Simulation summary

LDA gives the (100) surface of KLaTi2O6 (space group I-42m) (8.2 Å film) a calculated electronic band gap of 2.27 eV. PBE predicts that a (010) film of CrMnAs2 (about 12 Å thick (on the ordered crystal's own axes)) has a calculated electronic band gap of 0.00 eV. r²SCAN+D4 gives the (110) surface of MgZnO2 (space group P4/mmm) (12.7 Å film) a calculated electronic band gap of 1.96 eV. In experiments on MgZnO2 (alloy, P63mc), the band gap is 4.5 eV (film). PBEsol predicts that K4HgAs2 (space group R-3m, #166) has a calculated electronic band gap of 0.74 eV.